When Ga₄GeP₂Se (I4̄2m, No. 121) is calculated with GW (G0W0@HSE06), the computed smallest direct gap is 2.124 eV. We ran PBEsol on InGa5Sb6 (R3) (+2% biaxial strain in the (0001) plane) (remark: without LO-TO splitting) and found that its highest-frequency Γ mode without LO–TO splitting is 206 1/cm. When Nb4MoAl (P4/mmm) is calculated with PBEsol, the heat of formation is -0.1 eV/atom. When Ga₂InY₃La₃Ge₃ (C2, No. 5) (under biaxial strain of -1.5% in the (001) plane) is calculated with PBEsol, the lowest zone-centre optic mode frequency (negative when imaginary) is 64.17 1/cm. We ran PBEsol on Al₂Si₂O₇ (C2/m, No. 12) (remark: without LO-TO splitting) and found that its highest-frequency Γ mode without LO–TO splitting is 1216 1/cm. When C49-TiSi₂ is calculated with rMS-RPBEl, the N(E) within ~0.2 eV of EF is 0.257 states/eV per atom. We ran HSE06 on ScGaAg₂S₄ (I4̄, No. 82) and found that its computed smallest direct gap is 3.120 eV and its orientationally averaged effective hole mass (harmonic average) is 2.217 mₑ. When Sc2HfIr2 (P-3m1) is calculated with PET-MAD-S 1.6 (machine-learned potential) (remark: without LO-TO splitting), the highest-frequency Γ mode without LO–TO splitting is 250 1/cm. We ran HSE06 on AlSn₂Mn₃ (Cmmm, No. 65) (remark: not the ground state; without LO-TO splitting) and found that its highest-frequency Γ mode without LO–TO splitting is 222 1/cm. When cubic HfCaF₆ is calculated with PET-OMAD-S (machine-learned potential), the volume per atom is 19 Å³ per atom. When B20 CrGe is calculated with PBEsol+SOC, the computed bandgap energy is 0.0 eV. We ran PBEsol on InLaFr₂I₆ (Fm3̄m, No. 225) and found that its heat of formation is -1.4 eV/atom. We ran HSE06 on Zn₃Al (R3̄m, No. 166) (under biaxial strain of +1.5% in the (0001) plane) and found that its N(E) within ~0.2 eV of EF is 0.244 states/eV per atom and its Fermi-surface average of vF is 15.36 10⁵ m/s. When MoNiCu (P-6m2) is calculated with SevenNet-0 (machine-learned potential), the heat of formation is 0.0 eV/atom. When YTeH (P-6m2) is calculated with PBEsol, the Debye temperature derived from elastic moduli is 375.1 K. We ran MS-PBEl on HfRu2P2 (I4/mmm) and found that its N(E) within ~0.2 eV of EF is 0.325 states/eV per atom. When ZnIn2Cl4 (C2/m) is calculated with optPBE-vdW, the heat of formation is -1.1 eV/atom. When Ti2SSeTe2 (P3m1) (-3.6% biaxial strain in the (0001) plane) is calculated with LDA, the volume per atom is 21 Å³ per atom. We ran SOGGA on BeZn2S2Se (I-4m2) and found that its static dielectric constant κ is 9. When Ga₂PtRuTi₂ (P6̄m2, No. 187) is calculated with r²SCAN+SOC, the N(E) within ~0.2 eV of EF is 0.550 states/eV per atom. When MgB₂Se₄ (I4/m, No. 87) is calculated with PET-OMat-S+D3(BJ) (machine-learned potential), the heat of formation is -0.3 eV/atom. We ran LDA on BeSrSbH (P3m1, No. 156) and found that its lowest zone-centre optic mode frequency (negative when imaginary) is 130.8 1/cm, its direction-averaged optical dielectric constant is 9.960, its zero-frequency electronic refractive index (directional average) is 3.156 and its optical birefringence (extraordinary minus ordinary) is -0.291. We ran r2SCAN on CaNb2Ir2 (I4/mmm) and found that its volume per atom is 21 Å³ per atom. When Fe₂MgO₃ (C2/m, No. 12) (P = 3 GPa) is calculated with r2SCAN (remark: not the ground state), the volume per atom is 10 Å³ per atom. We ran SevenNet-l3i5 (machine-learned potential) on Al₃PAs₂ (P3m1, No. 156) and found that its volume per atom is 23 Å³ per atom. We ran PBEsol on In₂AgNiPd (P3m1, No. 156) (P = 4 GPa) and found that its c-axis resistivity scaling figure of merit (ρ0λ) is 10.88 10⁻¹⁶ Ω m². When NbHf₃TiTaSi₄ (Pm, No. 6) is calculated with r²SCAN+D3(BJ), the heat of formation is -0.9 eV/atom. We ran SevenNet-l3i5 (machine-learned potential) on K₃H₂F (Immm, No. 71) (P = 1.5 GPa) and found that its volume per atom is 20 Å³ per atom. We ran PET-OMat-S (machine-learned potential) on Zr2Ni2GaSb (I-42d) and found that its volume per atom is 18 Å³ per atom. We ran r2SCAN on Ba₂CN₂Br₂ (C2/m, No. 12) and found that its direction-averaged optical dielectric constant is 3.188 and its zero-frequency electronic refractive index (directional average) is 1.785. We ran r2SCAN on TaGe₂ (I4/mmm, No. 139) and found that its N(E) within ~0.2 eV of EF is 0.258 states/eV per atom and its Fermi-surface average of vF is 8.467 10⁵ m/s. We ran PET-MAD-S 1.6+D3(BJ) (machine-learned potential) on S (C2/m, No. 12) (remark: without LO-TO splitting) and found that its highest-frequency Γ mode without LO–TO splitting is 728 1/cm. As measured, S (Fddd) has a highest zone-centre phonon of 476.8 cm⁻¹ (vibrational spectroscopy below 20 K).